compound; space group; case; functional; remark; highest zone-center phonon [cm⁻¹]; observed
zinc-blende AlAs; F-43m; +2.4% uniaxial strain along [001]; LDA; without LO-TO splitting; 358; unstrained AlAs (zinc blende, F-43m): highest zone-centre phonon = 363 cm⁻¹ (Raman)
Al2GaSb2As; #156; -; PBE+D3(BJ); without LO-TO splitting; 361; -
Pb3CGe2; #119; -; PET-OMAD-S (machine-learned potential); without LO-TO splitting; 388; -
MoTaN2; #187; -; PET-MAD-S 1.6 (machine-learned potential); without LO-TO splitting; 654; -
MoTi2Al6; #21; -; PET-OMat-S (machine-learned potential); without LO-TO splitting; 344; -
SiGe; #8; external pressure of 0.5 GPa; GFN1-xTB (tight binding); without LO-TO splitting; 435; Si0.5Ge0.5 (diamond-type random alloy, Fd-3m): highest zone-centre phonon = 490 cm⁻¹ (film, 300 K, Raman scattering)
PbSi5N8; #166; ε_biax = +4.5% in the (0001) plane; r2SCAN; without LO-TO splitting; 802; -
SrIn2As2; #194; ε_[11-20] = -3.6%, uniaxial; PBEsol; without LO-TO splitting; 210; -
Au4OS; #215; -; PBEsol+D3(BJ); without LO-TO splitting; 590; -
Li3LaPSb; #156; -; SevenNet-0 (machine-learned potential); without LO-TO splitting; 361; -
LiBiTe2; R3m; -; PET-MAD-S 1.6 (machine-learned potential); without LO-TO splitting; 264; -
LiBiO3; R-3; on the lattice of LiNbO3; SevenNet-0+D3(BJ) (machine-learned potential); without LO-TO splitting; 612; -
AgCu5Al2; #166; -; PET-OMat-S (machine-learned potential); without LO-TO splitting; 267; -
Ca2LaSiP; P4mm; -; SevenNet-0 (machine-learned potential); without LO-TO splitting; 300; -
Cs2SnCdBr3Cl3; #47; -; MACE-MPA-0 (machine-learned potential); without LO-TO splitting; 229; -
Ge2SSe; #166; external pressure of 4 GPa; PET-OMAD-S (machine-learned potential); without LO-TO splitting; 201; -
YInAl2N4; Cm; -; PET-OMat-S (machine-learned potential); without LO-TO splitting; 650; -
defect chalcopyrite HgGa2S4; I-4; -; PBEsol; without LO-TO splitting; 359; -
Ti8Mo4CN3; P-3m1; -; PET-OMAD-S (machine-learned potential); without LO-TO splitting; 655; -
CdZnSSe; #156; -; LDA; without LO-TO splitting; 284; -
MnFePtNi9; #99; -; PET-OMat-S (machine-learned potential); without LO-TO splitting; 278; -
PdNi2; #194; -; MEAM (force field); without LO-TO splitting; 285; -
TiVCu3In3; #99; -; SevenNet-0 (machine-learned potential); "doubtful: it relaxed to a cell whose proportions differ from the given one's by over 8%; without LO-TO splitting"; 236; -
trinickel silicide; #221; -; PET-OMat-S (machine-learned potential); without LO-TO splitting; 319; -